LaO$_4$Ta (space group C2/c), neutral O monovacancy (V$_\text{O}$) (4-fold site), 24-atom cell, from the pure elements; vdW-DF-C09 (remark: doubtful: it includes the strain energy of another functional's geometry); energy of formation: 6.5 eV
C$_2$SiTa (space group P6$_3$mc), neutral Ta-on-Si antisite (Ta$_\text{Si}$), 32-atom cell; PBEsol; mean radial displacement of the defect's first coordination shell (positive outward): 0.123 Å; maximum host-atom displacement: 0.144 Å
HfSnO4 (space group P21/m), (010) surface, 7.0 Å film; PBE0@PBE; calculated lowest direct band-gap energy E$_{dir}$: 5.325 eV
RuNiGeSi (space group P21); PET-OMat-S (machine-learned potential); mean atomic volume: 13 Å3/atom
IrNa$_2$O$_3$ (space group C2/m); PBE; density of electronic states g(E) within roughly 0.4 eV on either side of the Fermi level: 0.471 states/eV per atom; spin polarization near the Fermi level: -42.51 %; largest on-site spin moment: 0.608 Bohr magnetons [measured: ordered moment 0.22 μB (for Ir, at a low temperature, by neutron diffraction, on a single crystal)]
Hg$_2$S$_4$SeZn$_3$ (space group R3m); r2SCAN; formation energy per atom: -0.6 eV per atom
AlCuNi$_2$ (space group Pmm2); PET-OMat-S (machine-learned potential); mean atomic volume: 12 Å3/atom
BPS4 (space group I-4); PBEsol; stiffness matrix element C33: 68.20 GPa; stiffness matrix element C44: 45.95 GPa; maximum zone-centre phonon frequency ω$_{max}$ of the modelled cell: 673.3 1/cm; VRH Poisson's ratio: 0.209; polycrystalline longitudinal sound velocity: 5.506 km/s; polycrystalline transverse sound velocity: 3.340 km/s